Simulation summary

formula & symmetry & case & theory & volume [Å³ per atom] & observed \\
\hline
Fe2 Ga1 N3 & Imm2 & +2.4% biaxial strain parallel to (100) & SevenNet-0 (machine-learned potential) & 10.5 & - \\
C & Fd$\bar{3}$m & +3% biaxial strain parallel to (110) & GFN1-xTB (tight binding) & 5.9 & unstrained C (Fd-3m): volume = 5.67 Å³/atom (303 K, diffraction) \\
Ge1 Si7 & P$\bar{4}$3m & - & SevenNet-l3i5 (machine-learned potential) & 20.8 & - \\
Hf1 O8 Ti1 W2 & Cmm2 & +1.5% biaxial strain parallel to (001) & DFT-PBE & 11.8 & - \\
Al7 Ni1 & C2/m & -0.75% biaxial strain parallel to (001) & DFT-r2SCAN & 14.8 & - \\
Ag3 In1 & Cmmm & - & DFT-PBE & 19.8 & Ag3 In1 (Pm-3m): volume = 17.79 Å³/atom (diffraction) \\
TlO4Cl & F-43m & +3% biaxial strain in the (001) plane & PET-OMAD-S (machine-learned potential) & 18.5 & unstrained TlO4Cl (F-43m): volume = 18.36 Å³/atom (diffraction) \\
Te1 Y1 & P6$_{3}$/mmc & - & PET-MAD-S 1.6 (machine-learned potential) & 29.8 & Te1 Y1 (Fm-3m): volume = 28.30 Å³/atom (diffraction) \\
Pt6PbSb & P4/mmm & - & DFT-PBE & 17.3 & - \\
Cd4 Pb1 S4 Se1 & I$\bar{4}$m2 & +3% biaxial strain parallel to (100) & DFT (LDA) & 27.2 & - \\
Cs4BiTaH12 & P-3m1 & - & PET-MAD-S 1.6+D3(BJ) (machine-learned potential) & 18.4 & - \\
CuPt-ordered GaAlAs2 & R3m & +3% uniaxial strain along [0001] & CHGNet 0.3.0 (machine-learned potential) & 23.8 & - \\